Calculated properties

LAK predicts that PtCu₂Al (space group F4̄3m, No. 216) has a volume per atom of 13.5 Å3/atom.
PET-OMat-S (machine-learned potential) gives CaAuSb (space group P6₃mc, No. 186) (+2.4% uniaxial strain along [1-100]) a volume per atom of 25.4 Å3/atom. Experiment gives unstrained CaAuSb (P63/mmc) a volume of 23.85 Å³/atom (diffraction).
PET-OMat-S (machine-learned potential) predicts that VB4 (space group Immm) has a volume per atom of 7.9 Å3/atom.
LDA predicts that chalcopyrite MgGeP₂ has a volume per atom of 21.9 Å3/atom.